Simulation summary

Crystal, Space group, Case, Theory, V/N [Å³/atom], experimental value
SnGe3Si6, R3m, -, GFN1-xTB (tight binding), 23.5, -
C₁₈H₈N₄Te₂, "C2/m, #12", +1% biaxial strain in the (001) plane, r²SCAN+D3(BJ), 11.0, -
NpO2, Fm-3m, -, PET-OMat-S (machine-learned potential), 13.1, volume 13.37 Å³/atom (diffraction)
NaF₅, "I4₁/amd, #141", at 5 GPa, PBEsol, 11.7, -
Al5P2As3, I-4m2, at 4 GPa, r2SCAN, 20.9, -
B2Al2AsSb3, Fmm2, -, PBEsol, 21.9, -
La₂CoAlO₆, "R3̄, #148", -, PBEsol, 10.7, -
VWB₄, "Pmmm, #47", -2% uniaxial strain along [100], r²SCAN+SOC, 8.2, -
MgPbZn₄Te₆, "P3m1, #156", -, LDA, 31.0, -
AgAu₃Hg₄S₄, "P1̄, #2", -1.5% biaxial strain in the (100) plane, r2SCAN, 24.4, -
Y₅Ge₂O₁₂, "C2/m, #12", -3.6% uniaxial strain along [100], r2SCAN, 12.6, -
CaNiSi₂, "R3̄m, #166", -, PET-OMat-S (machine-learned potential), 17.6, -
WS₂, "P6̄m2, #187", at 0.5 GPa, HSE06+D3, 18.2, WS2 (R3m) at ambient pressure: volume 17.74 Å³/atom (diffraction)
Cu₉In₂Ge, "P4/mmm, #123", +2% biaxial strain in the (110) plane, r2SCAN, 13.6, -
NbPtSSe3, P3m1, -, rVV10, 22.3, -
Au3AgIn3Sb2, F222, -, r2SCAN, 24.0, -
Zr₃P, "I4̄, #82", -, BEEF-vdW, 19.8, -
scheelite-type SrMoO4, I41/a, -, MACE-MPA-0 (machine-learned potential), 15.4, volume 14.71 Å³/atom (diffraction)
FeIn₂S₄, "I4̄, #82", -, PBEsol, 23.3, -
BiTe₂I₄, "P1̄, #2", -, HSE06+D3, 44.6, -
Ag₂CdSiSTe₃, "P1, #1", P1 order with 50% unlike pairs, HSE06, 29.2, -
TiNb₂, "Cmcm, #63", +2% biaxial strain in the (100) plane, SevenNet-l3i5 (machine-learned potential), 18.0, -
Nb₂MoIr₃Co₆, "Pmmm, #47", -2.4% biaxial strain in the (001) plane, PBEsol, 12.2, -
Hf3TiO8, R-3m, -, MACE-MPA-0+D3(BJ) (machine-learned potential), 10.3, -
FeIr₄, "C2/m, #12", -3% biaxial strain in the (001) plane, PET-OMat-S (machine-learned potential), 13.3, -
rocksalt GaTe, "Fm3̄m, #225", +1% uniaxial strain along [110], PBEsol, 24.4, unstrained GaTe (C2/m): volume 29.94 Å³/atom (diffraction)
RuCu₃Al₆, "P3m1, #156", -, GAM, 15.1, -
Zr₂Ir₃CuSi₄, "P4̄m2, #115", -, PBEsol, 15.4, -
AlGaN₂, "P3m1, #156", -2.4% uniaxial strain along [0001], MACE-MPA-0+D3(BJ) (machine-learned potential), 10.8, -
Sc2PdAg, Fm-3m, -, PBEsol, 18.4, -
Sn₃CdS₄, "Pm3̄m, #221", -2.4% biaxial strain in the (001) plane, r2SCAN, 22.5, -
Hf₅Pd, "Cmmm, #65", +0.5% uniaxial strain along [100], PET-OMAD-S (machine-learned potential), 20.2, -